First-principles data

* CaTiH<sub>3</sub> [Pm-3m]: GGA-PBE E<sub>form</sub> -0.37 eV atom⁻¹
* CsRbSc2Cl6 [P63/mmc]: r2SCAN+rVV10 E<sub>form</sub> -2.33 eV atom⁻¹
* RbNa3SnO3 [P-3]: r²SCAN E<sub>form</sub> -1.47 eV atom⁻¹
* LiSrNb<sub>2</sub>O<sub>6</sub>F [I-4m2]: r²SCAN E<sub>form</sub> -3.10 eV atom⁻¹
* double perovskite Lu<sub>2</sub>NiMnO<sub>6</sub>: GGA-PBE E<sub>form</sub> -2.43 eV atom⁻¹
* LiLaS<sub>2</sub> [Pna2<sub>1</sub>]: r²SCAN E<sub>form</sub> -2.08 eV atom⁻¹
* Hf<sub>5</sub>Ga<sub>3</sub> [P6<sub>3</sub>/mcm], nonmagnetic calculation: r²SCAN E<sub>form</sub> -0.51 eV atom⁻¹; vs lab value: Hf5Ga3 (P63/mcm): formation enthalpy -363.2 kJ/mol (298 K, direct synthesis calorimetry)
* Cs<sub>2</sub>AuSF [Cmcm]: HSE E<sub>form</sub> -1.57 eV atom⁻¹
* SmOsSi<sub>3</sub> [I4mm]: GGA-PBE E<sub>form</sub> -0.61 eV atom⁻¹
* dawsonite-type NaGa(CO<sub>3</sub>)(OH)<sub>2</sub>: r2SCAN+rVV10 E<sub>form</sub> -1.68 eV atom⁻¹
* BaPb<sub>2</sub>Bi [I4/mmm]: r²SCAN E<sub>form</sub> -0.52 eV atom⁻¹
* MgBe<sub>2</sub>P<sub>2</sub> [P-3m1]: HSEsol E<sub>form</sub> -0.57 eV atom⁻¹
* LiS·H<sub>2</sub>O [Immm]: r²SCAN E<sub>form</sub> -1.03 eV atom⁻¹
* K2Co2W2O9 [I4/mmm]: r²SCAN E<sub>form</sub> -1.95 eV atom⁻¹
* Hg<sub>2</sub>MnBr<sub>6</sub> [P-31m]: r2SCAN+rVV10 E<sub>form</sub> -0.75 eV atom⁻¹
* Si9O16(OH)4 [I-4]: r2SCAN+rVV10 E<sub>form</sub> -2.66 eV atom⁻¹
* Ba<sub>5</sub>Al<sub>16</sub>S<sub>29</sub> [P1]: HSEsol E<sub>form</sub> -1.50 eV atom⁻¹
* CsCuCl<sub>3</sub> (cesium trichlorocuprate(II)) [C2/c]: r²SCAN E<sub>form</sub> -1.41 eV atom⁻¹
* Mn<sub>2</sub>BiSb [P6<sub>3</sub>/mmc]: r²SCAN E<sub>form</sub> -0.09 eV atom⁻¹
* Tl<sub>2</sub>Ag<sub>3</sub>InTe<sub>4</sub> [Pmn2<sub>1</sub>]: GGA-PBEsol E<sub>form</sub> -0.17 eV atom⁻¹
* hexagonal cesium manganese trifluoride [P6<sub>3</sub>/mmc]: r2SCAN+U E<sub>form</sub> -3.02 eV atom⁻¹
* Fe<sub>8</sub>N<sub>7</sub> [R3m]: r²SCAN E<sub>form</sub> -0.06 eV atom⁻¹
* Li<sub>2</sub>CoBr<sub>4</sub> [Cmmm]: r2SCAN+U E<sub>form</sub> -1.29 eV atom⁻¹
* Ni<sub>3</sub>Ir<sub>5</sub>Al<sub>3</sub>Si<sub>5</sub> [P1]: r²SCAN E<sub>form</sub> -0.70 eV atom⁻¹
* MoO2-type technetium(IV) oxide: r2SCAN+rVV10 E<sub>form</sub> -1.71 eV atom⁻¹; vs lab value: formation enthalpy -433.3 kJ/mol, or -1.497 eV/atom (298 K)
* ScMgAg [P4/mmm]: r²SCAN E<sub>form</sub> -0.15 eV atom⁻¹
* Gd2S3-type Sc2O3 [Pnma]: r²SCAN E<sub>form</sub> -3.71 eV atom⁻¹; vs lab value: Sc2O3 (cubic, Ia-3): formation enthalpy -1908 kJ/mol (298 K)
* Na2WS4 [P-421c]: GGA-PBE E<sub>form</sub> -0.85 eV atom⁻¹
* Tl2CuBeF6 [Cmcm]: r²SCAN E<sub>form</sub> -2.39 eV atom⁻¹
* Pt<sub>3</sub>Cu<sub>3</sub>Al<sub>2</sub> [Pn-3m]: GGA-PBE E<sub>form</sub> -0.54 eV atom⁻¹
* TbOH [F-43m]: GGA-PBE E<sub>form</sub> -2.26 eV atom⁻¹
* CsMgAuS<sub>2</sub> [Cmme]: r²SCAN E<sub>form</sub> -1.22 eV atom⁻¹